Computed values

According to SevenNet-0 (machine-learned potential), MgCuF6 (space group C2/m) (remark: doubtful: it relaxed to a cell whose proportions differ from the given one's by over 8%; without LO-TO splitting) has a top zone-centre optical mode of 533 1/cm.

According to SevenNet-0 (machine-learned potential), monoclinic Au2InBi2 (space group P21/m, monoclinic) (remark: doubtful: it relaxed to a cell whose proportions differ from the given one's by over 8%; without LO-TO splitting) has a top zone-centre optical mode of 115 1/cm.

At the PBEsol level, tetragonal Ta2Mn (space group I4/mmm, tetragonal) (remark: without LO-TO splitting) shows a top zone-centre optical mode of 260 1/cm.

According to PET-OMat-S (machine-learned potential), FeTi2Si2 (space group C2/m) (remark: without LO-TO splitting) has a top zone-centre optical mode of 474 1/cm.

According to r2SCAN, a nanosheet of B2NSb (remark: without LO-TO splitting) has a top zone-centre optical mode of 1129 1/cm.

At the PET-MAD-S 1.6 (machine-learned potential) level, trigonal CsHgTlCl6 (space group P312, trigonal) (remark: without LO-TO splitting) shows a top zone-centre optical mode of 235 1/cm.

At the r2SCAN+D3(BJ) level, orthorhombic tribromofluoromethane (space group Pnma, orthorhombic) (under 6 GPa pressure) (remark: without LO-TO splitting) shows a top zone-centre optical mode of 1059 1/cm.

At the LDA level, monoclinic SbO2IF8 (space group P21/c, monoclinic) (under 8 GPa pressure) (remark: without LO-TO splitting) shows a top zone-centre optical mode of 746 1/cm.

According to vdW-DF2, trigonal Se (space group P3121) (+4.5% uniaxial strain along [11-20]) (remark: without LO-TO splitting) has a top zone-centre optical mode of 193 1/cm. Experimentally, unstrained Se (chain-structured selenium, P3121) has a highest zone-centre phonon of 236 cm⁻¹ (powder, Raman spectroscopy).

According to PBEsol, tetragonal Ca2ScTaO6 (space group P4/mmm, tetragonal) (remark: without LO-TO splitting) has a top zone-centre optical mode of 828 1/cm.

According to SevenNet-0 (machine-learned potential), tetragonal SrFe2ZrO6 (space group P4/mmm, tetragonal) (remark: without LO-TO splitting) has a top zone-centre optical mode of 728 1/cm.

At the rVV10 level, orthorhombic CrIrTe (space group Cmcm, orthorhombic) (remark: without LO-TO splitting) shows a top zone-centre optical mode of 317 1/cm.

At the PET-OMat-S (machine-learned potential) level, MgRh6Ni (space group C2/m) (remark: without LO-TO splitting) shows a top zone-centre optical mode of 322 1/cm.

At the MACE-MPA-0 (machine-learned potential) level, orthorhombic InAl3PSb3 (space group Pmm2, orthorhombic) (remark: without LO-TO splitting) shows a top zone-centre optical mode of 341 1/cm.

At the r2SCAN+D3(BJ) level, monoclinic C18H10Br2N2O4 (space group P21/c, monoclinic) (under 1 GPa pressure) (remark: doubtful: the cell's symmetry or starting geometry may have kept it from a lower structure; without LO-TO splitting) shows a top zone-centre optical mode of 3231 1/cm.

At the rVV10 level, triclinic C26H26S2 (space group P-1, triclinic) (under 2 GPa pressure) (remark: doubtful: the cell isn't fully relaxed; without LO-TO splitting) shows a top zone-centre optical mode of 3149 1/cm.

According to MACE-MPA-0 (machine-learned potential), trigonal Co3RhNi2 (space group P3m1, trigonal) (remark: without LO-TO splitting) has a top zone-centre optical mode of 253 1/cm.

According to MACE-MPA-0 (machine-learned potential), rhombohedral ErMoN2 (space group R-3m, rhombohedral) (remark: not the ground state; without LO-TO splitting) has a top zone-centre optical mode of 509 1/cm.

At the LDA level, CsScSSe (space group R3m) (remark: without LO-TO splitting) shows a top zone-centre optical mode of 307 1/cm.

According to PBEsol, orthorhombic In3Al2Sb4As (space group Imm2, orthorhombic) (remark: without LO-TO splitting) has a top zone-centre optical mode of 317 1/cm.

According to MACE-MPA-0 (machine-learned potential), V2RhPt (space group Cmmm) (remark: without LO-TO splitting) has a top zone-centre optical mode of 232 1/cm.

At the PBEsol level, tetragonal SnHgSe2 (space group I-42d, tetragonal) (remark: without LO-TO splitting) shows a top zone-centre optical mode of 157 1/cm.

At the MACE-MPA-0 (machine-learned potential) level, TaWMo2Si2Ge6 (space group Imm2) (remark: without LO-TO splitting) shows a top zone-centre optical mode of 295 1/cm.

According to PET-MAD-S 1.6 (machine-learned potential), trigonal PtGe2SSe2 (space group P3m1, trigonal) (remark: without LO-TO splitting) has a top zone-centre optical mode of 251 1/cm.

At the PET-MAD-S 1.6 (machine-learned potential) level, monoclinic ZrScAg8 (space group C2/m, monoclinic) (remark: without LO-TO splitting) shows a top zone-centre optical mode of 244 1/cm.

At the rVV10 level, triclinic C6H5IN2 (space group P-1, triclinic) (remark: without LO-TO splitting) shows a top zone-centre optical mode of 3142 1/cm.

At the PBEsol level, orthorhombic Ti3MoAl2 (space group Cmmm, orthorhombic) (remark: without LO-TO splitting) shows a top zone-centre optical mode of 377 1/cm.

According to PBEsol, BaCu2S2 (space group I4/mmm) (-1.5% uniaxial strain along [110]) (remark: without LO-TO splitting) has a top zone-centre optical mode of 300 1/cm.

At the PBEsol level, tetragonal Ta2CoZn (space group P4/mmm, tetragonal) (remark: without LO-TO splitting) shows a top zone-centre optical mode of 214 1/cm.

According to PET-OMat-S (machine-learned potential), cubic Nb3Ag (space group Pm-3n, cubic) (remark: without LO-TO splitting) has a top zone-centre optical mode of 244 1/cm.

According to r2SCAN+rVV10, triclinic C10H14O4Pt (space group P-1, triclinic) (under 3 GPa pressure) (remark: without LO-TO splitting) has a top zone-centre optical mode of 3217 1/cm.

According to PET-MAD-S 1.6 (machine-learned potential), orthorhombic Sc2S2Se (space group Immm, orthorhombic) (remark: without LO-TO splitting) has a top zone-centre optical mode of 321 1/cm.